Simulation summary

1. wollastonite (CaSiO3) [P-1], In substituting for Si (site 2 of 3), 1 in 6: r²SCAN+rVV10 (remark: doubtful: it includes the strain energy of another functional's geometry) substitution energy 8.19 eV
2. cubic zirconium(III) nitride: PBEsol (remark: doubtful: it includes the strain energy of another functional's geometry) formation energy -1.96 eV/atom [measured: formation enthalpy -87 kcal/mol (298 K)]
3. tetragonal Pb3SeTe2 [I4/mmm, no. 139], (1 1 0) facet, 9.5 Å film: MACE-MPA-0 (machine-learned potential) surface energy 0.18 J/m2
4. monoclinic TiVSi4 [P2_1/m, no. 11], W-for-vanadium substitution, 1 in 4: PBEsol density of states within about 0.4 eV of the Fermi level 0.509 states/eV per atom
5. Au4N3Br3 [C2]: SCAN (remark: doubtful: it includes the strain energy of another functional's geometry) formation energy 0.80 eV/atom
6. 3R-molybdenum(IV) selenide, two-dimensional crystal, 3 layers: PBE+D3(BJ) calculated smallest direct gap 1.396 eV [measured: bulk MoSe2 (P63/mmc): smallest direct gap 1.57 eV (300 K, A exciton transition energy, exciton binding not added)]
7. zircon-type scandium orthoarsenate, (1 1 0) facet, 4.8 Å film: PBE electron affinity 4.69 eV
8. rhombohedral Na3CuO2 [R-3c, no. 167]: MACE-MPA-0 (machine-learned potential) volume 15.2 Å³/atom
9. tetragonal ZrWTe8 [P422, no. 89], (1 1 0) facet, 18.3 Å film: PBE (remark: doubtful: it includes the strain energy of another functional's geometry) surface energy 0.17 J/m2
10. beta-cristobalite silicon(IV) oxide [I-42d, no. 122], (1 1 0) facet, 5.3 Å film: PET-OMat-S (machine-learned potential) surface energy 1.25 J/m2 [measured: SiO2 (phase not stated): mean surface energy 0.307 J/m² (silica)]
11. FeTi2S4 [C2/m]: LDA formation energy -1.42 eV/atom
12. hexagonal tin monocarbide [P6_3mc, no. 186], neutral interstitial Sn, 36-atom cell: PBE largest shift of a host atom 1.769 Å
13. zinc telluride: bond-order (force field) volume 27.4 Å³/atom [measured: volume 28.22 Å³/atom (diffraction)]
14. monoclinic TiTaSi4 [C2/m, no. 12]: optB88-vdW density of states within about 0.4 eV of the Fermi level 0.405 states/eV per atom
15. Ge4S4TeSe3, two-dimensional crystal: LDA (remark: doubtful) work function 5.26 eV
16. trigonal Pb3Si2C3 [P3m1, no. 156]: rev-vdW-DF2 lattice constant a 3.263 Å, lattice constant c 15.48 Å, density 8.305 g/cm³, mean distance to the nearest neighbour 2.056 Å, mean spacing of the layers 15.48 Å
17. tetragonal KLiTe [P4/nmm, no. 129]: PBEsol lattice constant a 4.774 Å, lattice constant c 7.648 Å [measured: a = 4.839, c = 7.717 Å (diffraction)]
18. trigonal HgCd2STe2 [P3m1, no. 156]: r²SCAN calculated gap between filled and empty levels 0.024 eV
19. T2-MgAl2C2, (10-11) facet, 5.2 Å film: PBE electron affinity 2.36 eV
20. 1T-chromium ditelluride, two-dimensional crystal, 1 layer: rev-vdW-DF2 work function 5.27 eV
21. hexagonal WSTe [P6_3mc, no. 186], two-dimensional crystal, 1 layer: PBE+D3(BJ) (remark: doubtful) ionization potential 4.34 eV
22. tetragonal ditantalum silicide [I4/mcm, no. 140], (1 0 1) facet, 3.9 Å film: PBEsol work function 4.05 eV
23. orthorhombic Cu2WS2Se2 [Fmm2, no. 42], two-dimensional crystal, 1 layer: PBE+D3(BJ) (remark: doubtful) ionization potential 5.53 eV
24. tetragonal ordered NaBr0.5Cl0.5 [P4/mmm, no. 123]: PBEsol shear modulus (Hill average) 13.64 GPa, Young's modulus (Hill average) 34.39 GPa, highest zone-centre vibration of the computed cell 181.4 cm⁻¹, energy of mixing from NaBr and NaCl in the Fm-3m structure 11.82 meV/atom, Poisson's ratio (Hill average) 0.261, longitudinal speed of sound in a polycrystal 3.883 km/s
25. 6H-carborundum [P6_3mc, no. 186]: rSCAN calculated widest gap near the Fermi level 2.417 eV, calculated gap between filled and empty levels 2.417 eV [measured: band gap 3.05 eV (6H, approximate)]
26. orthorhombic SrIrO3 [Cmcm, no. 63], neutral vacancy on the Sr sublattice, 30-atom cell: RPBE (remark: doubtful) density of states within about 0.4 eV of the Fermi level 0.549 states/eV per atom
27. Sc3YAl2N6 [C2], Cd substituting for Al (6-fold site), 1 in 6: r²SCAN substitution energy 4.28 eV
28. Cd2AsCl [R3m], (11-20) surface, 6.6 Å film: PBEsol calculated band gap 1.30 eV
29. monoclinic TiMoAl6 [C2/m, no. 12]: EAM (force field) (remark: doubtful: it relaxed to a cell whose proportions differ from the given one's by over 8%) volume 17.0 Å³/atom
30. bcc elemental iron, (0 0 1) facet, 21.2 Å film: MACE-MPA-0 (machine-learned potential) surface energy 2.50 J/m2 [measured: Fe (Im-3m): mean surface energy 2 J/m²]
31. trigonal Ge3C [P3m1, no. 156]: PBE (remark: without LO-TO splitting) highest zone-center phonon 598 cm-1
32. Sn3TeSe5, two-dimensional crystal: PBEsol (remark: doubtful) ionization potential 5.79 eV